Simulation summary

## Ni5GeSi (P4/mmm)
PBEsol results
remark: without LO-TO splitting
highest phonon wavenumber at q = 0 (without LO–TO splitting): 417 1/cm

## LiCu8 (I4/mmm)
SevenNet-l3i5 (machine-learned potential) results
remark: without LO-TO splitting
highest phonon wavenumber at q = 0 (without LO–TO splitting): 458 1/cm

## Ba2PtPdGe4 (Amm2)
MACE-MPA-0 (machine-learned potential) results
remark: without LO-TO splitting
highest phonon wavenumber at q = 0 (without LO–TO splitting): 172 1/cm

## Mn5GaAl4 (P4/mmm)
PBEsol results
remark: without LO-TO splitting
highest phonon wavenumber at q = 0 (without LO–TO splitting): 345 1/cm

## Hg2Zn5Se2Te5 (R3m)
PET-OMat-S (machine-learned potential) results
remark: without LO-TO splitting
highest phonon wavenumber at q = 0 (without LO–TO splitting): 203 1/cm

## Cu4Si2TeSe5 (Cm)
PBEsol results
remark: without LO-TO splitting
highest phonon wavenumber at q = 0 (without LO–TO splitting): 418 1/cm

## NaAlGeSe4 (I-4)
PBEsol results
remark: without LO-TO splitting
highest phonon wavenumber at q = 0 (without LO–TO splitting): 375 1/cm

## V4C2GaSn (P-6m2)
HSE06 results
remark: without LO-TO splitting
highest phonon wavenumber at q = 0 (without LO–TO splitting): 684 1/cm

## MgAl2SiO6 (R-3)
PBEsol results
remark: without LO-TO splitting
highest phonon wavenumber at q = 0 (without LO–TO splitting): 788 1/cm

## CoPtNi5 (R3m)
EAM (force field) results
remark: without LO-TO splitting
highest phonon wavenumber at q = 0 (without LO–TO splitting): 310 1/cm

## BaSrAgP (F-43m)
PET-MAD-S 1.6 (machine-learned potential) results
remark: without LO-TO splitting
highest phonon wavenumber at q = 0 (without LO–TO splitting): 143 1/cm

## RhCo2Pt2Al5 (P4/mmm)
MACE-MPA-0 (machine-learned potential) results
remark: without LO-TO splitting
highest phonon wavenumber at q = 0 (without LO–TO splitting): 352 1/cm

## Hg2Cd5S4Se3 (R3m)
Stillinger-Weber (force field) results
remark: without LO-TO splitting
highest phonon wavenumber at q = 0 (without LO–TO splitting): 368 1/cm

## CrHfCN (R3m)
PET-OMat-S (machine-learned potential) results
remark: not the ground state; without LO-TO splitting
highest phonon wavenumber at q = 0 (without LO–TO splitting): 658 1/cm

## MgZnSe2 (P-6m2)
LDA results
remark: without LO-TO splitting
highest phonon wavenumber at q = 0 (without LO–TO splitting): 328 1/cm

## MgNiSn2O6 (R3)
SevenNet-l3i5 (machine-learned potential) results
remark: without LO-TO splitting
highest phonon wavenumber at q = 0 (without LO–TO splitting): 591 1/cm

## Hf3NbCN3 (Amm2)
HSE06 results
remark: without LO-TO splitting
highest phonon wavenumber at q = 0 (without LO–TO splitting): 671 1/cm

## Ba5Se4Te (I4/m)
PET-OMat-S (machine-learned potential) results
remark: without LO-TO splitting
highest phonon wavenumber at q = 0 (without LO–TO splitting): 126 1/cm

## La6InSn2 (P-62m)
PET-OMat-S (machine-learned potential) results
remark: without LO-TO splitting
highest phonon wavenumber at q = 0 (without LO–TO splitting): 135 1/cm

## CuAlO2 (I-42d)
MACE-MPA-0 (machine-learned potential) results
remark: without LO-TO splitting
highest phonon wavenumber at q = 0 (without LO–TO splitting): 749 1/cm
experimental value: CuAlO2 (delafossite, R-3m): highest zone-centre phonon = 767 cm⁻¹ (powder, Raman spectroscopy)

## Zr6C2O (P4_2/mnm)
PBEsol results
remark: without LO-TO splitting
highest phonon wavenumber at q = 0 (without LO–TO splitting): 603 1/cm

## Ag5Ga4 (I4/mmm)
PET-OMAD-S (machine-learned potential) results
remark: without LO-TO splitting
highest phonon wavenumber at q = 0 (without LO–TO splitting): 148 1/cm

## LiScRhSb (F-43m)
PBEsol results
remark: without LO-TO splitting
highest phonon wavenumber at q = 0 (without LO–TO splitting): 379 1/cm

## Fe4Ni3Mn (Pmmm)
r2SCAN results
remark: doubtful; without LO-TO splitting
highest phonon wavenumber at q = 0 (without LO–TO splitting): 320 1/cm

## Cd2Ru3O8 (C2/m)
r2SCAN results
remark: doubtful; without LO-TO splitting
highest phonon wavenumber at q = 0 (without LO–TO splitting): 732 1/cm

## WSi7C8 (P3m1)
PET-OMat-S (machine-learned potential) results
remark: without LO-TO splitting
highest phonon wavenumber at q = 0 (without LO–TO splitting): 897 1/cm

## Sn4Si7C (P3m1)
GFN1-xTB (tight binding) results
remark: without LO-TO splitting
highest phonon wavenumber at q = 0 (without LO–TO splitting): 522 1/cm

## HgCdSTe (R3m)
vdW-DF2 results
remark: without LO-TO splitting
highest phonon wavenumber at q = 0 (without LO–TO splitting): 221 1/cm

## Sr2PtNiO6 (R-3)
SevenNet-l3i5 (machine-learned potential) results
remark: without LO-TO splitting
highest phonon wavenumber at q = 0 (without LO–TO splitting): 585 1/cm

## BiBr2I (C2/m)
rev-vdW-DF2 results
remark: without LO-TO splitting
highest phonon wavenumber at q = 0 (without LO–TO splitting): 155 1/cm

## Mg2GaAl3O8 (R3m)
PBEsol results
remark: without LO-TO splitting
highest phonon wavenumber at q = 0 (without LO–TO splitting): 748 1/cm

## MgCd2Sn2Te5 (R-3m)
PBEsol results
remark: without LO-TO splitting
highest phonon wavenumber at q = 0 (without LO–TO splitting): 213 1/cm